| Formula | Symmetry | Case | Functional | Calculated band gap [eV] | experiment |
|---|---|---|---|---|---|
| tetragonal YNbO4 | I41/a | +1.5% uniaxial strain along [001] | mTASK | 5.15 | unstrained YNbO4 (monoclinic fergusonite, C2/c): band gap 4.55 eV (powder, UV-vis diffuse reflectance) |
| monoclinic cesium potassium rubidium fluoride CsK₂Rb₂F₅ | C2/m | - | SCAN+rVV10 | 6.26 | - |
| trigonal LaHfSbO₆ | P312 | - | HSE06 | 5.20 | - |
| Mg2YSi2 | P4/mmm | - | LDA | 0.00 | - |